Simulation summary

With PBE0@PBE, we obtain for hafnium germanate [P$\bar{4}$m2, #115] a theoretical smallest direct gap of 3.114 eV.

With optB88-vdW, we obtain for HfSnS4 [P2/m] (+3% biaxial strain in the (100) plane) (remark: without LO-TO splitting) a maximum zone-center phonon frequency (no LO-TO splitting) of 303 1/cm.

Calculations on Ti$_2$HfMoC$_4$ [P2/m, #10] with PET-OMat-S (machine-learned potential) (remark: without LO-TO splitting) yield a maximum zone-center phonon frequency (no LO-TO splitting) of 727 1/cm.

With DFT-PBE, we obtain for gallium(III) antimonide (lattice parameters set to InSb values) an avg. NN distance r$_{NN}$ of 2.870 angstrom and a Ga-site bond length averaged over the 4 nearest neighbours of 2.870 angstrom.

Calculations on Bi$_2$TiWO$_8$ [C2, #5] with PET-MAD-S 1.6 (machine-learned potential) yield a lowest q = 0 optical phonon frequency ν$_{opt}$ (minus sign if imaginary) of 62.47 1/cm.

Calculations on FeZnO2 [P4mm] with rVV10 yield an atomic volume of 11.0 Å^3/atom.

Calculations on Pb$_2$SnO$_3$ [P2$_1$/m, #11] (-3.6% axial strain in the [100] direction) with DFT (LDA) yield an atomic volume of 18.1 Å^3/atom.

With LAK, we obtain for TiSiC2 [P3m1] (on the lattice of HfSiC2) a theoretical smallest direct gap of 1.434 eV.

Calculations on NbCoSn [F-43m] (+1.5% biaxial strain in the (001) plane) with DFT-r2SCAN yield an atomic volume of 17.8 Å^3/atom. In the lab, unstrained NbCoSn (F-43m) shows a volume of 17.57 Å³/atom (diffraction).

With DFT-PBE, we obtain for CdZrCSe [P3m1, #156] (-1% axial strain in the [0001] direction) a theoretical smallest direct gap of 1.091 eV.

Calculations on CsLiZnF$_4$ [P4/mmm, #123] (at 2 GPa) with PBE+D3 yield an electron band mass of 0.53 m_e.

With DFT (LDA), we obtain for wurtzite copper monobromide a formation enthalpy of -0.43 eV/atom. Measurements on CuBr (F-43m) find a formation enthalpy of -104.6 kJ/mol (298 K).